Calculated properties

When orthorhombic ordered Ta0.5Nb0.5W3Si3Ge [Fmm2] is calculated with PBE (remark: doubtful: it includes the strain energy of another functional's geometry), the enthalpy of formation is 0.1 eV/atom.

We ran LDA on an isolated sheet of monoclinic BiSb3Se2Te4 [Cm] (1-layer slab) (remark: doubtful: it includes the strain energy of another functional's geometry) and found that its enthalpy of formation is -0.1 eV/atom.

When orthorhombic O5Ta2 [Pbam] is calculated with r2SCAN, the enthalpy of formation is -3.0 eV/atom. When O5Ta2 (β) is measured, the formation enthalpy is -489 kcal/mol, or -3.029 eV/atom (powder, 298.15 K, combustion bomb calorimetry).

We ran optB88-vdW on monoclinic STeW [Pm] and found that its enthalpy of formation is -0.4 eV/atom.

We ran PBE on an isolated sheet of β-Br8Nb3 (1-layer slab) (remark: doubtful: it includes the strain energy of another functional's geometry) and found that its enthalpy of formation is -1.1 eV/atom.

When TiTaS2 [Imm2] is calculated with PBEsol (remark: doubtful: it includes the strain energy of another functional's geometry), the enthalpy of formation is -1.3 eV/atom.

We ran PBE on orthorhombic CoFeNi2 [Pmmm] (remark: doubtful: it includes the strain energy of another functional's geometry) and found that its enthalpy of formation is 0.0 eV/atom.

When InAlO3 [P63/mmc] is calculated with PBE+D3(BJ) (remark: doubtful: it includes the strain energy of another functional's geometry), the enthalpy of formation is -2.3 eV/atom.

We ran PET-OMat-S (machine-learned potential) on InSn [C2/m] and found that its enthalpy of formation is 0.0 eV/atom.

When Sc3In2GaN6 [C2] is calculated with PBE, the enthalpy of formation is -0.8 eV/atom.

We ran PBEsol on monoclinic Cd4LaNaP4 [P2/m] and found that its enthalpy of formation is -0.5 eV/atom.

When LiGeTaO5 [C2/c] is calculated with PBEsol, the enthalpy of formation is -2.4 eV/atom.

We ran PBEsol on orthorhombic Al3NbPt2 [Pmc21] (remark: doubtful: it includes the strain energy of another functional's geometry) and found that its enthalpy of formation is -0.7 eV/atom.

When an isolated sheet of monoclinic Bi3SbTe6 [Cm] (1-layer slab) is calculated with PBE+D3 (remark: doubtful: it includes the strain energy of another functional's geometry), the enthalpy of formation is -0.1 eV/atom.

We ran LDA on monoclinic ordered W0.5Mo0.5Se2 [Cc] (remark: doubtful: it includes the strain energy of another functional's geometry) and found that its enthalpy of formation is -0.7 eV/atom.

We ran PET-OMat-S+D3(BJ) (machine-learned potential) on a sheet of AlIn5Se6 and found that its enthalpy of formation is -0.5 eV/atom.

We ran PBE on AlIn3P4 [P-43m] and found that its enthalpy of formation is -0.3 eV/atom.

When orthorhombic AlCuNi [Imm2] is calculated with LDA (remark: doubtful: it includes the strain energy of another functional's geometry), the enthalpy of formation is -0.3 eV/atom.

We ran SevenNet-l3i5 (machine-learned potential) on HfWC [P3m1] and found that its enthalpy of formation is -0.4 eV/atom.

We ran r2SCAN on rhombohedral AsAu3S3 [R3c] (remark: doubtful: it includes the strain energy of another functional's geometry) and found that its enthalpy of formation is -0.1 eV/atom.

We ran PBEsol on In2BrI [Amm2] and found that its enthalpy of formation is -0.6 eV/atom.

When tetragonal Ba2NbO6Ti [P4/mmm] is calculated with PBE, the enthalpy of formation is -3.0 eV/atom.

We ran LDA on a sheet of TaWS2Se2 [Cm] (1 layer) (remark: doubtful: it includes the strain energy of another functional's geometry) and found that its enthalpy of formation is -0.8 eV/atom.

We ran PBE+D3(BJ) on monoclinic ordered GaTe0.5Se0.25S0.25 [Pm] and found that its enthalpy of formation is -0.4 eV/atom.

When monoclinic HfS2Se2Sn [Pm] is calculated with rev-vdW-DF2 (remark: doubtful: it includes the strain energy of another functional's geometry), the enthalpy of formation is -0.9 eV/atom.

When tetragonal LiN2P [I-42d] is calculated with r2SCAN (remark: doubtful: it includes the strain energy of another functional's geometry), the enthalpy of formation is -1.0 eV/atom.

We ran LDA on an isolated sheet of ordered SnSe1.5S0.5 and found that its enthalpy of formation is -0.3 eV/atom.

When W4S3Se4Te [Cm] is calculated with rev-vdW-DF2, the enthalpy of formation is -0.6 eV/atom.

When hexagonal ordered Ta0.5Nb0.5N [P-6m2] is calculated with PBE (remark: doubtful: it includes the strain energy of another functional's geometry), the enthalpy of formation is -1.2 eV/atom.

When an isolated sheet of trigonal CaI8Pb3 [P-3m1] (1-layer slab) is calculated with PET-OMat-S+D3(BJ) (machine-learned potential), the enthalpy of formation is -1.1 eV/atom.

When trigonal AlIn2P3 [P3m1] is calculated with PET-OMat-S (machine-learned potential), the enthalpy of formation is -0.3 eV/atom.

We ran r2SCAN on monoclinic O2W [P21/c] and found that its enthalpy of formation is -1.8 eV/atom. As measured, it has a formation enthalpy of -589.6 kJ/mol, or -2.037 eV/atom (298 K, Kubaschewski thermochemical tables).